Computed values

We ran HSEsol on Bi₂Ge₃O₉ (space group P6₃/m) and found that its volume is 14.7 Å³ per atom. In experiments on it, the volume is 14.86 Å³/atom (diffraction).
We ran r2SCAN on zinc-blende ZnSe (space group F-43m) and found that its volume is 22.7 Å³ per atom. Measurements on it find a volume of 22.76 Å³/atom (diffraction).
When ZrGeTe₄ (space group Cmc2₁) is calculated with revPBE (remark: it relaxed far from the starting structure), the volume is 44.8 Å³ per atom. Experiment gives ZrGeTe4 (Cmc21) a volume of 29.04 Å³/atom (150 K, diffraction).
When Sb5O7I (space group P21/c) is calculated with r2SCAN+D3, the volume is 19.1 Å³ per atom. In experiments on Sb5O7I (P21/c), the volume is 19.20 Å³/atom (diffraction).
We ran SCAN on Ag₈GeS₆ (space group Pna2₁) (remark: it relaxed far from the starting structure) and found that its volume is 20.0 Å³ per atom. When it is measured, the volume is 19.99 Å³/atom (diffraction).
We ran BEEF-vdW on LiZnP (space group F-43m) and found that its volume is 16.0 Å³ per atom. Measurements on it find a volume of 16.08 Å³/atom (diffraction).
We ran r2SCAN+D4 on Sr(N₃)₂ (strontium azide) (space group Fddd) and found that its volume is 14.9 Å³ per atom.
When corundum-type titanium(III) oxide is calculated with r2SCAN+D3, the volume is 10.2 Å³ per atom. When it is measured, the volume is 10.53 Å³/atom (diffraction).
When rhombohedral antimony(III) telluride (space group R3̄m) is calculated with rev-vdW-DF2, the volume is 32.7 Å³ per atom. Experiment gives Sb2Te3 (R-3m) a volume of 31.24 Å³/atom (diffraction).
When chalcopyrite AgFeSe2 (space group I-42d) is calculated with MS2, the volume is 23.5 Å³ per atom.
We ran PBEsol on δ-cesium lead triiodide (space group Pnma) and found that its volume is 43.7 Å³ per atom. Experimentally, CsPbI3 (Pnma) has a volume of 44.39 Å³/atom (293 K, diffraction).
When alpha-diniobium carbide (space group Pnma) is calculated with r2SCAN+D3, the volume is 13.9 Å³ per atom.
When VCl₃ (vanadium(III) chloride) (space group R3̄) is calculated with r2SCAN-L, the volume is 23.3 Å³ per atom. In experiments on it, the volume is 22.62 Å³/atom (diffraction).
We ran MS2 on tetragonal strontium tungstate and found that its volume is 14.6 Å³ per atom.
We ran LAK on cubic scandium fluoride and found that its volume is 16.5 Å³ per atom. When it is measured, the volume is 16.15 Å³/atom (300 K, diffraction).
We ran LAK on TiP-type molybdenum monocarbide and found that its volume is 10.7 Å³ per atom.
We ran HSE06 on C40 TaSi2 (space group P6422) and found that its volume is 14.4 Å³ per atom. Experiment gives TaSi2 (P6422) a volume of 14.47 Å³/atom (diffraction).
We ran PBEsol on CuP₂ (copper diphosphide) (space group P2₁/c) and found that its volume is 15.6 Å³ per atom. As measured, it has a volume of 16.14 Å³/atom (diffraction).
We ran vdW-DF-cx on A15 GaCr₃ and found that its volume is 11.7 Å³ per atom. When it is measured, the volume is 12.58 Å³/atom (diffraction).
We ran SCAN on Mo₂BC (molybdenum borocarbide) (space group Cmcm) and found that its volume is 10.3 Å³ per atom.
When Ga4SnS7 (space group Pc) is calculated with vdW-DF3-opt2, the volume is 23.0 Å³ per atom. As measured, it has a volume of 22.91 Å³/atom (293 K, diffraction).
We ran SCAN on C15 Pt₂La and found that its volume is 19.4 Å³ per atom. Measurements on it find a volume of 19.58 Å³/atom (diffraction).
We ran PET-OMat (a learned potential that was trained on PBE), at its own relaxed structure and not DFT's on wurtzite indium nitride and found that its volume is 16.1 Å³ per atom. Experimentally, InN (P63mc) has a volume of 15.39 Å³/atom (diffraction).
We ran r2SCANh on Cd₄P₂I₃ (space group Pbca) and found that its volume is 29.4 Å³ per atom. Experimentally, Cd4P2I3 (Pbca) has a volume of 28.83 Å³/atom (diffraction).